Simulation summary

Within r²SCAN, RbKGeF₆ in P312 is found to have an energy of formation of -2.95 eV/atom.
Sc₃Fe₂RuSi₃ in Amm2 ((001) biaxial strain, ε = -2.4%) was studied in GGA-PBEsol, where its lattice constant a equals 3.302 Å, its lattice constant b equals 11.17 Å, its lattice constant c equals 6.842 Å, its density equals 5.684 g/cm³, its mean distance to the nearest neighbour equals 2.449 Å and its shortest distance from Sc to its first shell of neighbours equals 2.601 Å.
C4H10N2O4 in Pccn (+2% biaxial strain in the (010) plane) was studied in rVV10, where its volume equals 8.7 Å³/atom. In experiments on unstrained C4H10N2O4 (Pccn), the volume is 8.60 Å³/atom (293 K, diffraction).
Within GGA-PBEsol, Hf₂Al₂C₃ in C2/m is found to have an energy of formation of -0.41 eV/atom.
Pt₂Co₃Si₄ in P3m1 was studied in AM05, where its density of states within about 0.2 eV of the Fermi level equals 0.589 states/eV per atom.
Within PET-OMAD-S (machine-learned potential), V₆RhGa in Pm3̄ is found to have a volume of 13.1 Å³/atom.
Within LDA, Sc₂Pd₉Ga in P4/mmm (remark: doubtful: it includes the strain energy of another functional's geometry) is found to have an energy of formation of -0.75 eV/atom.
Mg₂Pd₅P₂ in P4/mmm was studied in GGA-PBEsol, where its energy of formation equals -0.70 eV/atom.
Within rev-vdW-DF2, H₂InCl₅ in P1 (using the H₂GaCl₅ cell parameters) is found to have a hole mass (harmonic mean over directions) of 1.474 m_e.
Within r²SCAN+D3(BJ), In₇GaTe₃Se₅ in P3m1 ((0001) biaxial strain, ε = +3%) is found to have an energy relative to the unstrained cell of 12.49 meV/atom and a mean in-plane stress, positive in tension of 2.035 GPa.
Within vdW-DF-cx, La2Ag3Ni in Pmm2 is found to have a density of states within about 0.2 eV of the Fermi level of 0.774 states/eV per atom.
C₄H₃N₃ in Pc (uniaxial ε_[001] = +4.5%, ε_⊥ = 0) was studied in rVV10, where its hole mass (harmonic mean over directions) equals 5.056 m_e, its energy relative to the unstrained cell equals 3.605 meV/atom and its uniaxial stress, positive in tension equals 2.167 GPa.
Pt₃Al in I4/mcm was studied in HSE (remark: doubtful: it includes the strain energy of another functional's geometry), where its energy of formation equals -0.85 eV/atom. Experiment gives Pt3Al (P4/mbm) a formation enthalpy of -280 kJ/mol, or -0.7255 eV/atom (quoted from the de Boer 1988 and Pretorius 1991 compilations).
Within TPSS, hcp Mg in P63/mmc (+2% biaxial strain in the (0001) plane) (remark: doubtful: the k-mesh, or the interpolation on it, may be too coarse) is found to have a volume of 23.4 Å³/atom. Experimentally, unstrained Mg (P63/mmc) has a volume of 23.79 Å³/atom (diffraction).
MnCN₂ in P6₃/mmc was studied in SevenNet-l3i5 (machine-learned potential) (remark: not the ground state), where its shear modulus (Hill average) equals 15.56 GPa, its Young's modulus (Hill average) equals 43.16 GPa, its elastic constant C11 equals 68.20 GPa, its elastic constant C12 equals 25.38 GPa, its elastic constant C13 equals 60.58 GPa and its elastic constant C33 equals 303.3 GPa.
CaCrBr₆ in R3̄ was studied in HSE, where its energy of formation equals -1.23 eV/atom.
Rb₂Se₅ in C2/m was studied in B1WC, where its volume equals 30.0 Å³/atom. In the lab, Rb2Se5 (P212121) shows a volume of 32.22 Å³/atom (diffraction).
Pb4H6Cl10Si4 in P-1 was studied in r²SCAN+rVV10, where its calculated band gap equals 2.43 eV.
Na₂SiSe₃ in Cmc2₁ ((001) biaxial strain, ε = -0.5%) was studied in M08-HX, where its calculated band gap equals 5.16 eV.
Ba₄AsS₃ in Pm3̄m ((111) biaxial strain, ε = +1.2%) was studied in PET-MAD-S 1.6 (machine-learned potential), where its energy relative to the unstrained cell equals 2.163 meV/atom and its mean in-plane stress, positive in tension equals 0.862 GPa.
Within HSE, BaZrSnO₅ in C2/c is found to have a calculated band gap of 4.20 eV.
Within GGA-PBEsol, MnFe4Co2Pd in P42/mmc is found to have a density of states within about 0.4 eV of the Fermi level of 1.078 states/eV per atom, a spin polarisation near the Fermi level of -26.91 %, a highest zone-centre vibration of the computed cell of 326.2 cm⁻¹, a largest spin moment on one atom of 2.741 μB and an energy relative to the I4/mmm order of 4.347 meV/atom.
RuI₃ in C2/m was studied in PBEsol+DMFT, where its largest lasting moment of a d shell in the paramagnet equals 0.636 μB, its largest instantaneous moment of a d shell equals 1.478 μB and its mass enhancement of the quasiparticles equals 1.720.
Mn₆ZnSnN₂ in P4/mmm (uniaxial strain ∥ [100]: +2%) was studied in r²SCAN, where its net moment equals 2.07 μB/atom.
Within r²SCAN+D3(BJ), HfMo2O8 in P-3m1 is found to have a calculated band gap of 3.78 eV.
Sc5Co4Pd in P4/mmm (-3% biaxial strain in the (001) plane, other dimensions held) was studied in GGA-PBEsol, where its density of states within about 0.2 eV of the Fermi level equals 0.418 states/eV per atom and its mean in-plane stress, positive in tension equals -10.14 GPa.
NiGeO3 in R-3 was studied in GGA-PBEsol, where its mean electron mass equals 2.29 m_e.
CuFe₂Si in Fm3̄m was studied in GGA-PBEsol, where its calculated band gap equals 0.00 eV.
Within LDA, Ga₅Al₃TeSe₇ in P3m1 is found to have a mean electron mass of 0.14 m_e.
Mg₂SnSiN₄ in Aem2 was studied in GGA-PBEsol (remark: doubtful), where its hole mass (harmonic mean over directions) equals 0.906 m_e.
Within r²SCAN+D3(BJ), Hf2Sn3S6Se4 in P3m1 is found to have a hole mass (harmonic mean over directions) of 0.346 m_e.
Ba₄Mg₃Cd in P4/mmm was studied in GGA-PBEsol, where its lowest optical phonon at the zone centre (negative if imaginary) equals 38.54 cm⁻¹.